Simulation summary

| Crystal | Symmetry | System | Theory | ΔHf [eV atom⁻¹] | measured |
|---|---|---|---|---|---|
| InNbTiB2 | P3m1 | treated as non-magnetic | GGA-PBE | -0.66 | - |
| PbSb2O6-type CaSb2O6 | P-31m | - | r²SCAN+U | -2.17 | - |
| CaRuRh2B2 | Cmmm | - | r²SCAN | -0.57 | - |
| HfCuCsSe3 | Cmcm | - | r²SCAN+rVV10 | -1.32 | - |
| NaSe | P63/mmc | - | HSE | -0.93 | formation enthalpy -193.9 kJ/mol, or -1.005 eV/atom (reaction calorimetry in liquid ammonia) |
| OsTiSrKO6 | Fddd | - | HSE | -2.27 | - |
| MoTlCl4 | P-1 | - | r²SCAN+rVV10 | -1.26 | - |
| Mg2IrH6 | Fm-3m | - | r²SCAN | -0.29 | - |
| BaO2H2 | Cc | - | r²SCAN+rVV10 | -1.96 | BaO2H2 (phase not stated): formation enthalpy -945 kJ/mol (298 K) |
| Ir2RhCoFe2 | P-3m1 | - | r²SCAN | -0.09 | - |
| Th2Rh3Ge5 | Ibam | - | r²SCAN | -0.87 | - |
| NbLi2O2F | P63/mmc | - | r²SCAN | -2.79 | - |
| Cr9Ba12Sb3O34 | R3 | - | r²SCAN+U | -2.62 | - |
| tetragonal CoBaS2 | - | - | r²SCAN+rVV10 | -1.42 | - |
| MnTh3Sb4N2 | P4/nmm | - | r²SCAN | -1.21 | - |
| Be3Ru4V | Im-3m | - | DFT-LDA | -0.21 | - |